Simulation summary

Ti$_{2}$VGe$_{6}$ (space group C222, no. 21), neutral Ge monovacancy (v$_{Ge}$) (next to 5 Ge, 4 Ti and 1 V), 36-site supercell / r2SCAN / density of states within about 0.4 eV of the Fermi level 0.486 states/eV per atom
Cs$_{2}$SnBr$_{4}$I$_{2}$ (space group I4/mmm, no. 139), neutral I on the Br site (I$_{Br}$), 36-site supercell / HSE06 / calculated widest gap near the Fermi level 2.065 eV / calculated gap between filled and empty levels 1.581 eV [measured: Cs2SnBr4I2 (alloy, Fm-3m): optical gap 1.63 eV (film, UV-vis-NIR absorption edge)]